alpha-MnS [Fm-3m], at 6 GPa; LDA (remark: not the ground state; doubtful); magnetic moment per atom: 1.96 μB/atom
Mn2SSe [P-6m2], at 20 GPa; PBE; average v$_{F}$: 2.674 10⁵ m/s; maximum site-projected spin moment: 2.077 μB
AsB$_{5}$GaN$_{5}$ [P3m1]; GFN1-xTB (tight binding); average DOS within approximately ±0.4 eV of the Fermi level: 0.346 states/eV per atom
L10 iron platinum; PET-OMat-S (machine-learned potential); volume per atom: 13.0 Å3/atom [experimental value: volume 13.80 Å³/atom (diffraction)]
B$_{3}$Cr$_{2}$W [Amm2], +2% biaxial strain in the (001) plane; PET-OMat-S (machine-learned potential); volume per atom: 9.4 Å3/atom
KLiTe [P4/nmm], +1% biaxial strain in the (001) plane; PBE; E(ε) − E(0): 0.453 meV/atom; mean in-plane stress σ$_{∥}$ (positive = tensile): 0.343 GPa
CoMo$_{2}$Ru$_{3}$ [Cm], +0.8% uniaxial strain along [010]; PBE; length of lattice vector a: 9.785 angstrom; b-axis length: 2.766 angstrom; c lattice constant: 6.387 angstrom; density ρ: 10.98 g/cm3; average nearest-neighbor distance ⟨d$_{NN}$⟩: 2.629 angstrom; shortest center-to-vertex distance in the Co coordination polyhedron: 2.615 angstrom
Ti$_{5}$Zr [P$\bar{6}$m2], +2% uniaxial strain along [11-20]; LDA; average DOS within approximately ±0.2 eV of the Fermi level: 1.071 states/eV per atom